Calculated properties

Formula	Symmetry	System	Functional	Remark	Calculated smallest direct gap [eV]	lab value
1T-hafnium(IV) selenide	-	+3% [0001] uniaxial strain, lateral dimensions fixed	GLLB-SC	-	2.225	unstrained HfSe2 (1T, P-3m1): smallest direct gap 2.02 eV (reflectivity)
BiSbTe3	C2/m, #12	-	HSE06+D3	-	0.649	-
CaCuO2	Cmmm	at 8 GPa	HSE12	doubtful	0.580	-
La2Te2S	R-3m, #166	(0001) plane strained biaxially by +3%	r2SCAN+D4	-	1.671	-